| Formula | Symmetry | System | Theory | Remark | Result | measured |
|---|---|---|---|---|---|---|
| Ge2Bi2Se5 | Cm | - | DFT-LDA | - | volume per atom 26 Å³/atom | - |
| AgCuCl2 | P-4m2 | - | PBE+D3(BJ) | without LO-TO splitting | top zone-centre optical mode 245 1/cm | - |
| Nb3VC2 | P3m1 | under +1.5% shear between [1-100] and [11-20] | DFT (PBE) | without LO-TO splitting | top zone-centre optical mode 641 1/cm | - |
| ScNbO4 | P-4m2 | - | LDA (VWN) | - | calculated E_g^dir 2.184 eV | ScNbO4 (P2/c): optical gap 4.8 eV (from a fit with excitons, not a Tauc plot, at room temperature, by diffuse reflectance, on a powder) |
| monoclinic cesium bisulfate | - | - | PBE+D3(BJ) | - | volume per atom 16 Å³/atom | volume 16.35 Å³/atom (diffraction) |
| FeCoB2 | Pmc21 | - | DFT (PBEsol) | - | calculated energy band gap 0.0 eV | - |
| ZrVS4 | P-3m1 | - | HSE06 hybrid DFT | - | net magnetic moment μ 0.2 Bohr magnetons per atom | - |
| In4Ga3N7 | R3m | - | PET-OMat-S (machine-learned potential) | - | Hill-averaged shear modulus G_H 67.55 GPa; Young's modulus (Voigt–Reuss–Hill average) 173.2 GPa; C11 233.7 GPa; C12 82.18 GPa; C13 69.95 GPa; C33 284.1 GPa | - |